Crystal  Symmetry  System  Functional  Result  experimental value
HfZr2Ti2N5  R-3m  -0.8% biaxial strain in the (0001) plane  PBEsol  lattice parameter a 3.103 angstrom; lattice parameter c 38.26 angstrom; density 8.223 g/cm3; mean distance to the closest neighbouring atom 2.180 angstrom; minimum distance from Hf to its nearest neighbors 2.209 angstrom; maximum distance from Hf to its first-shell neighbors 2.209 angstrom  -
Ba2FeVO6  Pmm2  -0.8% uniaxial strain along [100]  PBEsol  lattice parameter a 3.847 angstrom; b 8.082 angstrom; lattice parameter c 3.995 angstrom; density 6.383 g/cm3; mean distance to the closest neighbouring atom 2.037 angstrom; minimum distance from V to its nearest neighbors 1.712 angstrom  -
alpha-Bi  -  -  PBEsol  lattice parameter a 4.530 angstrom; lattice parameter c 11.63 angstrom; density 10.07 g/cm3; mean distance to the closest neighbouring atom 3.082 angstrom  a = 4.56, c = 11.87 Å (single crystal), density = 9.75 g/cm³ (trigonal, 298 K)
fluorite-type NiSi2  -  -  PBEsol  lattice parameter a 5.390 angstrom; density 4.871 g/cm3; mean distance to the closest neighbouring atom 2.334 angstrom; minimum distance from Si to its nearest neighbors 2.334 angstrom; maximum distance from Si to its first-shell neighbors 2.334 angstrom  a = 5.406 Å (cubic Fm-3m, diffraction), density = 4.83 g/cm³
BaTi2SnS6  P4/mmm  at 1 GPa  PBE  lattice parameter a 4.783 angstrom; lattice parameter c 9.486 angstrom; density 4.163 g/cm3; mean distance to the closest neighbouring atom 2.569 angstrom; minimum distance from S to its nearest neighbors 2.345 angstrom; maximum distance from S to its first-shell neighbors 2.398 angstrom  -
KCr8O13  R-3  -  PBE+U  lattice parameter a 7.821 angstrom; lattice parameter c 14.06 angstrom  -
La2V3Ni9As7  P-6  -  PBE  lattice parameter a 9.532 angstrom; lattice parameter c 3.897 angstrom  -
4H-SiC  P63mc  -  r2SCAN  lattice parameter a 3.077 angstrom; lattice parameter c 10.07 angstrom; density 3.225 g/cm3; mean distance to the closest neighbouring atom 1.884 angstrom; closest interatomic contact involving silicon 1.883 angstrom  a = 3.073, c = 10.05 Å (4H), density = 3.2 g/cm³ (4-layer polytype, ceramic, sintered, mixed 4H/6H, powder with 1.69 wt% O)